First-principles data

Within r2SCAN, AgSrAs (space group P6₃/mmc) (remark: doubtful: so small a gap may close between the k-points) is found to have a calculated band gap of 0.08 eV. L12 Pt₃Y (space group Pm-3m) was studied in PBEsol, where its calculated band gap equals 0.00 eV. Within LDA, ordered Sc₀.₆In₀.₄N (space group Immm) (pressurized to 20 GPa) is found to have a calculated band gap of 0.80 eV. Within PBEsol, ordered Al₀.₇₅Ga₀.₂₅As (space group P-43m) (-2.25% equibiaxial strain in (111)) is found to have a calculated band gap of 1.01 eV. In the lab, unstrained Al0.75Ga0.25As (alloy, F-43m) shows a band gap of 2.0 eV (300 K, indirect, Schottky barrier photoresponse). rock-salt RbI (pressurized to 4.5 GPa) was studied in PBE0@PBE, where its calculated band gap equals 6.07 eV. As measured, RbI (NaCl structure, Fm-3m) at ambient pressure has a band gap of 6.15 eV. Within HSE06@PBE, ZnPb₂Cl₆ (space group I4/mmm) is found to have a calculated band gap of 3.29 eV. Within r2SCAN, Ni2Zn2SbAs (space group P4mm) (-1% uniaxial strain along [001]) is found to have a calculated band gap of 0.00 eV. Within HSE06@PBE, In2Ga2AlAs5 (space group Cm) (+1.5% uniaxial strain along [001]) is found to have a calculated band gap of 0.80 eV. Within PBE, ZnLiF₃ (space group Cmcm) is found to have a calculated band gap of 4.34 eV. GeSi₂O₆ (space group C2) (+0.8% axial strain in the [100] direction) was studied in HSE03, where its calculated band gap equals 6.37 eV. SnGeSi6 (space group Cm) was studied in optB86b-vdW, where its calculated band gap equals 0.15 eV. BiSbO4 (space group Cmmm) was studied in WC, where its calculated band gap equals 0.76 eV. A freestanding sheet of BiCl₃ (uniaxially strained in-plane by +1.6%, normal to a shortest lattice vector) was studied in HSE06, where its calculated band gap equals 4.27 eV. Within GFN1-xTB (tight binding), CSi₉ (space group R3m) (remark: doubtful: the gap is so narrow that the bands may be crossed or inverted) is found to have a calculated band gap of 0.14 eV. α-quartz-type GaAsO4 (space group P3121) (-0.8% uniaxial strain along [11-20]) was studied in PBE, where its calculated band gap equals 3.17 eV. CdS (space group P6₃/mmc) was studied in PW91, where its calculated band gap equals 0.51 eV. Measurements on CdS (P63mc) find a band gap of 2.42 eV (bulk). ordered GeS₁.₇₅Se₀.₂₅ (space group R3m) (lattice fixed to that of Sn₄S₇Se) was studied in BLYP, where its calculated band gap equals 0.00 eV. Sn₄CuAu₃ (space group C2/m) (-2% equibiaxial strain in (001)) was studied in PBE, where its calculated band gap equals 0.00 eV. W3TaS4Se4 (space group P3m1) (+1.6% biaxial strain in the (0001) plane, other dimensions held) was studied in LDA, where its calculated band gap equals 0.00 eV. Within LDA, AlGa₃Sb₂As₂ (space group Pmm2) (+1% equibiaxial strain in (100)) is found to have a calculated band gap of 0.00 eV. AlYLa₂O₆ (space group Amm2) was studied in B3LYP, where its calculated band gap equals 4.71 eV. half-Heusler TiNiGe (space group F-43m) was studied in HSE06, where its calculated band gap equals 0.88 eV. CO₂ (space group C2) (-3% equibiaxial strain in (001)) was studied in HSE06@PBE, where its calculated band gap equals 10.21 eV. Within vdW-DF-cx, Hf₂SnBaO₆ (space group P4/mmm) is found to have a calculated band gap of 3.05 eV. A freestanding sheet of ordered HfTe₁.₅S₁.₅ (biaxial in-plane strain ε = +2%) was studied in PBEsol, where its calculated band gap equals 0.00 eV. MoTiS₃Se (space group P3m1) was studied in GFN1-xTB (tight binding) (remark: doubtful: it relaxed to a cell whose proportions differ from the given one's by over 8%), where its calculated band gap equals 0.27 eV. Within PBEsol, CdSeO3 (space group Pnma) is found to have a calculated band gap of 0.00 eV. NiPSe₃ (space group R3) (+1.5% equibiaxial strain in (0001)) was studied in HSE06, where its calculated band gap equals 2.48 eV. Measurements on unstrained NiPSe3 (C2/m) find an optical gap of 1.2 eV. Within rVV10, Mo4Se3Te5 (space group Pm) (+3% uniaxial strain along [010], other dimensions held) is found to have a calculated band gap of 0.00 eV. Within HSE06, WZ InAs is found to have a calculated band gap of 0.23 eV. When InAs (wurtzite, P63mc) is measured, the band gap is 0.44 eV (nanostructure, 300 K, polarized photocurrent spectroscopy). GaAlO3 (space group R-3) was studied in SCAN, where its calculated band gap equals 4.40 eV. As measured, GaAlO3 (alloy, R-3c) has a band gap of 6.45 eV (film, XPS energy-loss onset). Within LDA, hexagonal ZnSe (+1% equibiaxial strain in (0001)) is found to have a calculated band gap of 0.90 eV. Measurements on unstrained ZnSe (wurtzite, P63mc) find a band gap of 2.8 eV (300 K, direct).